With r²SCAN+rVV10, we obtain for NbSnReWS8 (space group Pmm2, no. 25) (remark: doubtful: it includes the strain energy of another functional's geometry) a formation energy from the elements of -0.63 eV/atom.
Calculations on TaGe2 (space group P6222) with DFT-r2SCAN yield a unit-cell edge length a of 4.972 Å, a cell length c of 6.743 Å, a calculated density of 11.26 g/cc, a mean nearest-neighbour distance of 2.660 Å, a shortest Ge–neighbor distance in the first coordination shell of 2.653 Å and a largest Ge–ligand distance in the first coordination shell of 2.897 Å. Experiment gives it a = 4.96, c = 6.75 Å (C40) and a density of 11.28 g/cm³ (CrSi2 type, pycnometric).
Calculations on tungstia (WO3) (space group P4/nmm, no. 129) (+3% strain along the [110] axis, no transverse cell relaxation) with HSE06@PBE yield a calculated Eg of 2.15 eV. Experiment gives unstrained WO3 (phase not stated) a band gap of 2.8 eV (orthorhombic).
Calculations on elemental iron (Fe) (space group Fm-3m, no. 225) with DFT-PBEsol (remark: doubtful) yield a density of electronic states g(E) within roughly 0.2 eV on either side of the Fermi level of 1.628 states/eV per atom, a mean Fermi velocity ⟨vF⟩ of 3.740 10⁵ m/s, a GH of 189.8 GPa, an aggregate Young's modulus Y (VRH) of 475.5 GPa, an elastic modulus C11 of 472.3 GPa and an elastic modulus C12 of 244.1 GPa. As measured, Fe (Im-3m) has a shear modulus of 82 GPa (polycrystal, electrolytic) and a Young's modulus of 207 GPa (annealed).
With PET-OMAD-S (machine-learned potential), we obtain for Mg2GePBr3 (space group P4/mmm, no. 123) a mean atomic volume of 22.9 Å3/atom.
Calculations on MnSn3Te4 (space group Pm-3m, no. 221) with DFT-PBE (remark: not the ground state) yield a formation energy from the elements of -0.18 eV/atom.
With SevenNet-0 (machine-learned potential), we obtain for GaAlBAs3 (space group P3m1, no. 156) (remark: without LO-TO splitting) a highest phonon wavenumber at q = 0 (without LO–TO splitting) of 534 cm^-1.
Calculations on In2NAs (space group P-4m2, no. 115) with DFT-r2SCAN yield an elastic modulus C33 of 108.2 GPa, an elastic modulus C44 of 40.38 GPa, a Poisson's ratio (Hill) of 0.333, a HV (empirical estimate) of 4.882 GPa, a longitudinal wave speed cL in a polycrystal of 4.564 km/s and a polycrystalline shear wave velocity of 2.285 km/s.
Calculations on GeSi4 (space group R3m) (-2.25% uniaxial strain along [11-20]) with CHGNet 0.3.0 (machine-learned potential) yield a strain energy of 2.377 meV/atom and a stress along the uniaxial loading direction (positive for tension) of -1.550 GPa.
Calculations on ordered Mg0.8Zn0.2O (space group Immm, no. 71) with PBE+D3 yield a harmonic mean of the directional hole effective masses of 2.181 m_0.
With DFT-PBEsol, we obtain for W2Mo (space group P-3m1, no. 164) ((0001) plane strained biaxially by +3%) a mean atomic volume of 16.2 Å3/atom.
Calculations on Nb3CO2 (space group P-3m1) with MACE-MPA-0 (machine-learned potential) yield a formation energy from the elements of -1.28 eV/atom.
Calculations on TiVO4 (space group I-4m2, no. 119) with PET-OMat-S (machine-learned potential) (remark: without LO-TO splitting) yield a highest phonon wavenumber at q = 0 (without LO–TO splitting) of 593 cm^-1.
Calculations on ditantalum pentoxide (Ta2O5) (space group Cmmm, no. 65) (+4.5% strain applied along the [001] axis) with PET-OMat-S+D3(BJ) (machine-learned potential) yield a mean atomic volume of 14.6 Å3/atom. In experiments on unstrained Ta2O5 (Pmmm), the volume is 12.73 Å³/atom (diffraction).
Calculations on WMoS2Se2 (space group P-6m2) with PBE+D3(BJ) yield a bulk modulus of 61 GPa.
With DFT (LDA), we obtain for YInGa2Al2P6 (space group Cm, no. 8) a mean atomic volume of 22.1 Å3/atom.
Calculations on In3Al5P8 (space group P3m1) with PET-MAD-S 1.6 (machine-learned potential) yield a formation energy from the elements of -0.57 eV/atom.
Calculations on an atomically thin sheet of ordered PbSe0.5S0.5 with DFT-PBE yield an electron affinity of 2.83 eV.
Calculations on niccolite (nickel monoarsenide) ((0001) plane strained biaxially by -2%) with DFT-PBEsol yield an εzz (z normal to the (0001) plane) of 2.054 %.
With DFT-PBEsol, we obtain for lead(II) zirconate (PbZrO3) (space group Amm2, no. 38) ((010) plane strained biaxially by +1.6%) a me* of 0.36 m_0.
With DFT (LDA), we obtain for In2TlGaTe4 (space group I222, no. 23) a calculated Eg of 0.00 eV.
With vdW-DF-C09, we obtain for Pb2FeTaO6 (space group Fm-3m) (+3% uniaxial strain along [111], other dimensions held) (remark: not the ground state) a calculated Eg of 0.19 eV.
With PBE+D3(BJ), we obtain for Ga4TeSe3 (space group P3m1) (-3% biaxial strain in the (0001) plane, other dimensions held) a strain energy of 16.90 meV/atom and a mean biaxial stress (tension positive) of -3.731 GPa.
Calculations on MoTiV2O8 (space group Cm, no. 8) with DFT-PBE yield a density of electronic states g(E) within roughly 0.4 eV on either side of the Fermi level of 0.441 states/eV per atom, a spin polarization around the Fermi energy of 62.39 % and a max. atomic spin moment ms of 1.281 μ_B.